At the r²SCAN+rVV10 level, GdHI2 (P63/mmc) shows a mean atomic volume of 27.0 Å³/atom.
According to DFT-HSE06, triclinic PdIn7V8O32 (P-1, no. 2) has a mean atomic volume of 13.5 Å³/atom.
According to DFT-r2SCAN, orthorhombic Ti5Ir (Cmmm, no. 65) has a mean atomic volume of 16.2 Å³/atom.
At the r²SCAN+rVV10 level, tetragonal PbS2 (I4/mcm, no. 140) shows a mean atomic volume of 23.4 Å³/atom.
At the DFT-r2SCAN level, monoclinic Sr4Ge2O (P2_1/m, no. 11) shows a mean atomic volume of 30.4 Å³/atom.
According to r²SCAN+rVV10, hexagonal Zr2Fe3Al (P6_3/mmc, no. 194) has a mean atomic volume of 15.1 Å³/atom.
At the DFT-PBEsol level, Mo2GaC MAX phase (P63/mmc) shows a mean atomic volume of 13.0 Å³/atom.
At the DFT-r2SCAN level, cubic Nb6Ni16Si7 (Fm-3m, no. 225) shows a mean atomic volume of 12.0 Å³/atom.
At the r²SCAN+rVV10 level, monoclinic Nb2Te3 (C2/m, no. 12) (no spin) shows a mean atomic volume of 24.8 Å³/atom.
At the DFT-r2SCAN level, monoclinic SrSc15Ge32 (Cm, no. 8) shows a mean atomic volume of 18.8 Å³/atom.
Experimentally, Ta2Se (P4/nmm) has a volume of 18.67 Å³/atom (diffraction). At the DFT-r2SCAN level, Ta2Se (C2/m) shows a mean atomic volume of 18.5 Å³/atom.
According to r²SCAN+rVV10, trigonal Mg3Se2S (P-3m1, no. 164) has a mean atomic volume of 19.3 Å³/atom.
According to HSEsol, tetragonal ZnIn16Ge7Te32 (I-4, no. 82) has a mean atomic volume of 35.0 Å³/atom.
According to DFT-r2SCAN, hexagonal HfNiGa (P-62m, no. 189) has a mean atomic volume of 15.1 Å³/atom.
At the DFT-r2SCAN level, monoclinic Ti15CrSi16 (Cm, no. 8) shows a mean atomic volume of 14.7 Å³/atom.
At the DFT-r2SCAN level, InRh2S4 (Fd-3m) shows a mean atomic volume of 19.6 Å³/atom.